First-principles data

Au$_3$Ag$_4$ intermetallic [#71], +2.25% uniaxial strain along [100], other dimensions held
functional: DFT-r2SCAN
density of electronic states g(E) within roughly 0.2 eV on either side of the Fermi level: 0.249 states/eV per atom
total energy per atom referenced to zero strain: 3.980 meV per atom
σ (uniaxial, tension positive): 3.228 GPa

Ba3HfMn2O9 [P3m1]
functional: DFT-r2SCAN
net magnetization: 0.0 μB/atom

rubidium iron fluoride RbFeF$_6$ [#166]
functional: DFT-PBEsol
harmonic average of the effective mass of holes over crystal directions: 4.299 mₑ
G$_{Hill}$: 6.73 GPa
Young's modulus E in the Hill approximation: 17.72 GPa
elastic stiffness coefficient c$_{11}$: 28.67 GPa
elastic stiffness coefficient c$_{12}$: 12.32 GPa
elastic stiffness coefficient c$_{13}$: 6.74 GPa

Sc2NiPd [P4/mmm]
functional: PET-OMat-S (machine-learned potential)
formation energy per atom: -0.7 eV per atom

MnNi$_3$ intermetallic [#194]
functional: PET-OMat-S (machine-learned potential)
volume per atom: 11 Å³/atom
observed: MnNi3 (Pm-3m): volume 11.60 Å³/atom (diffraction)

Pt$_6$Mn$_5$Cu intermetallic [#12]
functional: MACE-MPA-0 (machine-learned potential)
remark: not the ground state
lowest zone-center optical phonon frequency (negative if imaginary): 55.49 cm-1

scandium platinum aluminum germanide Sc$_2$PtAl$_4$Ge$_2$ [#139]
functional: DFT-PBEsol
formation energy per atom: -0.7 eV per atom

magnesium yttrium oxide Mg$_2$Y$_2$O$_5$ [#194]
functional: DFT-r2SCAN
density: 3.992 g/cc
mean NN distance: 2.053 angstrom
lattice parameter along the a axis: 3.562 angstrom
length of lattice vector c: 23.20 angstrom
mean distance between the Y site and its first-shell neighbors: 2.235 angstrom

magnesium cadmium zinc sulfide Mg$_2$CdZnS$_4$ [#156], +1.2% biaxial strain in the (0001) plane
functional: DFT-HSE06
lattice parameter along the a axis: 4.049 angstrom
length of lattice vector c: 25.89 angstrom
density: 3.204 g/cc
mean NN distance: 2.434 angstrom
shortest Zn nearest-neighbour distance: 2.353 angstrom
maximum first-shell bond length around zinc: 2.439 angstrom

SnGe$_2$SiO$_8$ [#65], -0.8% uniaxial strain along [010]
functional: DFT (LDA)
harmonic average of the effective mass of holes over crystal directions: 1.359 mₑ

In3Al3Se2Te4 [Cm], +1% biaxial strain in the (001) plane
functional: HSE06+D3
theoretical band gap: 1.9 eV

cesium lithium titanium chloride Cs$_2$LiTiCl$_6$ [#164]
functional: SevenNet-0 (machine-learned potential)
G$_{Hill}$: 4.36 GPa
Young's modulus E in the Hill approximation: 11.67 GPa
elastic stiffness coefficient c$_{11}$: 19.42 GPa
elastic stiffness coefficient c$_{12}$: 9.79 GPa
elastic stiffness coefficient c$_{13}$: 4.83 GPa
elastic stiffness coefficient c$_{33}$: 32.14 GPa

Ga3AlTeSe3 [P3m1], at 2 GPa
functional: HSE06+D3
theoretical smallest direct gap: 1.461 eV
harmonic average of the effective mass of holes over crystal directions: 0.292 mₑ

YZnAl$_4$ intermetallic [#216], on the lattice of YMgAl4
functional: DFT-PBEsol
theoretical band gap: 0.0 eV

hafnium gallium silicide Hf$_2$Ga$_3$Si [#70]
functional: DFT-r2SCAN
density: 9.496 g/cc
mean NN distance: 2.703 angstrom
lattice parameter along the a axis: 5.496 angstrom
b-axis lattice constant: 8.994 angstrom
length of lattice vector c: 16.82 angstrom
mean distance d$_{avg}$ of the 10 nearest atoms from the Hf site: 2.894 angstrom

HfSnS$_2$Se$_2$ [#12]
functional: DFT-r2SCAN
remark: doubtful: it includes the strain energy of another functional's geometry
formation energy per atom: -1.0 eV per atom

C$_6$H$_{12}$Se$_2$ [#2]
functional: r2SCAN+D3(BJ)
volume per atom: 10 Å³/atom

SbNO [#9]
functional: MACE-MPA-0 (machine-learned potential)
G$_{Hill}$: 10.83 GPa
Young's modulus E in the Hill approximation: 29.01 GPa
ν$_H$: 0.339
polycrystalline longitudinal sound velocity: 3.488 km/s
v$_t$ (polycrystal): 1.721 km/s
θ$_D$^el: 202.4 K

PbSn2Mg2Te5 [I4mm], +3% uniaxial strain along [110]
functional: DFT (LDA)
volume per atom: 30 Å³/atom

BaCu2S2 [I4/mmm], -0.75% uniaxial strain along [110]
functional: vdW-DF-cx
theoretical band gap: 0.4 eV
observed: unstrained BaCu2S2 (α, Pnma): band gap 2.3 eV

rubidium manganese fluoride Rb$_2$MnF$_5$ [#123]
functional: rSCAN
net magnetization: 0.5 μB/atom

SiO$_2$ [#164]
functional: mBEEF
strong-absorption edge at α = 10 × 10⁴ cm⁻¹: 8.776 eV
reflectance R at λ = 589 nm: 6.568 %
refractive index at a wavelength of 589 nm: 1.689
k (589 nm): 0.000
refractive index at a wavelength of 193 nm: 1.817
k (193 nm): 0.000
observed: SiO2 (quartz, P3121): refractive index 1.5442 (at 589 nm, 293 K)

Y$_2$S$_2$Te [#164]
functional: DFT-PBEsol
low-frequency dielectric constant: 17

Sr$_2$Cu$_2$Al intermetallic [#166], -2.4% biaxial strain in the (0001) plane
functional: DFT-PBEsol
volume per atom: 27 Å³/atom

B2 CoFe [Pm-3m], +0.8% uniaxial strain along [001]
functional: DFT-HSE06
net magnetization: 2.5 μB/atom
observed: unstrained CoFe (Pm-3m): saturation moment per atom 2.5 μB (0 K)

copper manganese indium telluride CuMn$_2$InTe$_4$ [#121]
functional: PBEsol+DMFT
long-time d-shell moment in the paramagnet (maximum over sites): 4.811 μ_B
maximum equal-time d-shell moment: 4.832 μ_B

YGaO3 [R3c]
functional: DFT-PBEsol
harmonic average of the effective mass of holes over crystal directions: 2.412 mₑ

zirconium titanium tin selenide ZrTiSn$_2$Se$_2$ [#99]
functional: DFT-HSE06
density of electronic states g(E) within roughly 0.2 eV on either side of the Fermi level: 0.219 states/eV per atom

zirconium nitride Zr$_6$N [#162]
functional: SevenNet-0 (machine-learned potential)
formation energy per atom: -0.6 eV per atom

Co$_5$Ni$_3$ intermetallic [#65], +0.75% uniaxial strain along [100]
functional: DFT-PBEsol
volume per atom: 10 Å³/atom

PtNi$_3$ intermetallic [#139], spins ferromagnetic
functional: PBEsol+SOC
net magnetization: 0.5 μB/atom
observed: Ni0.75Pt0.25 (alloy): saturation moment per atom 0.44 μB

HfNbTaTiC$_4$ [#2], -2.4% biaxial strain in the (100) plane
functional: BEEF-vdW
theoretical band gap: 0.0 eV